Calculated properties

We ran PBE on CeB5 (P4/mmm) and found that its volume per atom is 11 A^3/atom.

We ran r2SCAN+rVV10 on Cs2SiCl6 (Fm-3m) and found that its theoretical density is 3.28 g/cm³, its ΔE vs. competing phases is -15 meV atom⁻¹ and its cohesive energy Ec is 3.47 eV atom⁻¹.

When Au12Se2S5 (P2) is calculated with r2SCAN+D4, the theoretical density is 9.33 g/cm³ and the ΔE vs. competing phases is 53 meV atom⁻¹.

When Cu2PtCl6 (P2_1/c) is calculated with r2SCAN+rVV10, the theoretical density is 4.40 g/cm³ and the cohesive energy Ec is 3.19 eV atom⁻¹.

We ran r2SCAN on Gd4Zr3O12 (P-1) and found that its formation enthalpy is -3.8 eV atom⁻¹.

We ran HSE06 on Ag2BaSiO4 (I-42m) and found that its theoretical bandgap is 2.1 eV.

We ran r2SCAN on strontium fluorosilicate (Cmc2_1) and found that its volume per atom is 13 A^3/atom.

When La2PtSi3 (C2221) is calculated with r2SCAN, the volume per atom is 22 A^3/atom.

We ran PBE on vanadium(III) oxyfluoride (P2_1/c) and found that its formation enthalpy is -2.4 eV atom⁻¹.

We ran HSE06 on CsCdBr3 (Imma) and found that its theoretical min. direct gap is 1.96 eV. Experimentally, CsCdBr3 (P63/mmc) has an optical gap of 4.1 eV (experimental value quoted from earlier work).

When BiIrS (Pca2_1) is calculated with r2SCAN+D4, the theoretical density is 12.25 g/cm³ and the ΔE vs. competing phases is 19 meV atom⁻¹. Experiment gives BiIrS (pyrite type, P213) a density of 12.41 g/cm³ (298 K, ordered, X-ray density).

We ran r2SCAN on cubic lead zirconium oxide (Pm-3m) and found that its net spin moment is 0.0 μ_B/atom.

When Cs2CaCl4 (I4/mmm) is calculated with G₀W₀@r2SCAN, before the exciton, the theoretical G₀W₀ quasiparticle gap (excitonic effects neglected) is 8.30 eV.

When Sc2MnFe2Co (C2/m) is calculated with r2SCAN, the theoretical density is 5.86 g/cm³, the ΔE vs. competing phases is 33 meV atom⁻¹, the cohesive energy Ec is 4.42 eV atom⁻¹ and the density of states at the Fermi energy is 0.64 per eV per atom.

We ran r2SCAN+U+rVV10 on molybdenum trichloride oxide (P-42_1m) and found that its volume per atom is 22 A^3/atom.

We ran r2SCAN on Rb2ReOF4 (Cmcm) and found that its theoretical density is 4.90 g/cm³, its ΔE vs. competing phases is 18 meV atom⁻¹ and its cohesive energy Ec is 4.50 eV atom⁻¹.

We ran PBE on CrO2Cl2 (Fdd2) and found that its volume per atom is 31 A^3/atom.

We ran r2SCAN+rVV10 on LiF·3H2O (P6_322) and found that its volume per atom is 8 A^3/atom.

We ran PBEsol on Co3ZnH (Pm-3m) and found that its largest atomic magnetic moment is 1.22 Bohr magnetons, its saturation magnetization is 0.98 T, its magnitude of the spin polarisation P at the Fermi energy is 91 % and its ferromagnetic stabilization energy relative to the lowest competing magnetic order is 50 meV per magnetic atom.

We ran r2SCAN on Ce2MgSn4Bi (I4/mmm) and found that its theoretical bandgap is 0.0 eV.

When NaPt2AlO6 (Cmcm) is calculated with r2SCAN+rVV10, the formation enthalpy is -1.5 eV atom⁻¹.

We ran r2SCAN+rVV10 on K2HgRuCl6 (Fm-3m) (remark: the magnetic order is undecided) and found that its net spin moment is 0.0 μ_B/atom.

We ran r2SCAN+U on elpasolite K2NaFeF6 and found that its theoretical min. direct gap is 4.01 eV.

When tricadmium diarsenide (Cmcm) is calculated with r2SCAN+rVV10, the volume per atom is 25 A^3/atom. Measurements on Cd3As2 (I41/acd) find a volume of 25.36 Å³/atom (100 K, diffraction).

When Sr2I3 (P6_3mc) is calculated with r2SCAN+rVV10, the net spin moment is 0.0 μ_B/atom.

We ran r2SCAN+rVV10 on Na2PdO2 (C2/m) (no spin) and found that its volume per atom is 13 A^3/atom.

When DyMg3 (P63/mmc) is calculated with PBE, the formation enthalpy is -0.1 eV atom⁻¹.

We ran r2SCAN on MgCd(SeO3)2 (P2_1/c) and found that its formation enthalpy is -1.4 eV atom⁻¹.

We ran r2SCAN on NbVAs (P4/nmm) and found that its theoretical density is 7.94 g/cm³, its cohesive energy Ec is 5.28 eV atom⁻¹ and its density of states at the Fermi energy is 0.613 per eV per atom.

When potassium tetraperoxotantalate(V) (I-42m) is calculated with r2SCAN, the net spin moment is 0.0 μ_B/atom.

When Ba2Cd2As2Se (R-3m) is calculated with PBE, the volume per atom is 31 A^3/atom.

We ran HSE06 on Sm2Ta2O7Cl2 (C2/m) (remark: 4f levels left out) and found that its theoretical min. direct gap is 4.86 eV.